Computed values

Formula & Space group & Case & Functional & Calculated band gap [eV] & lab value \\
\hline
TiO2-II & Pbcn & -1% uniaxial strain along [010] & HSE & 4.10 & TiO2 (Pbcn): band gap 3.18 eV (powder, nanostructure, valence-loss EELS and UV-VIS diffuse reflectance) \\
SnHfSe$_{4}$ & No. 164 & - & GW (G₀W₀@PBE) & 0.86 & - \\
rock-salt AgCl & Fm-3m & - & HSE06@PBE & 2.34 & band gap 3.2 eV (rock-salt, 300 K, indirect) \\
TiSi & No. 65 & (001) plane strained biaxially by -1% & GGA-PBE & 0.00 & unstrained TiSi (Pnma): band gap 0 eV (metallic, no gap) \\
MoSeTe & No. 6 & - & PBE+D2 & 0.63 & - \\
InYN$_{2}$ & No. 65 & - & B3LYP & 2.15 & - \\
Al$_{2}$GaYN$_{4}$ & No. 156 & -3% [0001] uniaxial strain, lateral dimensions fixed & HSEsol & 3.20 & - \\
Ge3Si3N8 & Imm2 & +2% biaxial strain in the (001) plane, other dimensions held & HSE06@PBE & 3.10 & - \\
ordered CoGe$_{0.25}$Si$_{0.75}$ & No. 146 & (0001) plane strained biaxially by +2% & GGA-PBE & 0.00 & - \\
CuAu-ordered GaP$_{0.5}$As$_{0.5}$ & No. 115 & cell parameters taken from Al$_{2}$PAs & GW (G₀W₀@PBE) & 1.70 & unstrained GaP0.5As0.5 (alloy, F-43m): band gap 2.0 eV (300 K) \\
NbTi$_{4}$N$_{5}$ & No. 12 & +2% equibiaxial strain in (010), other strain components zero & LAK & 0.00 & - \\
MnNi3F8 & P2/m & -2.4% biaxial strain in the (001) plane & LDA+U & 2.85 & - \\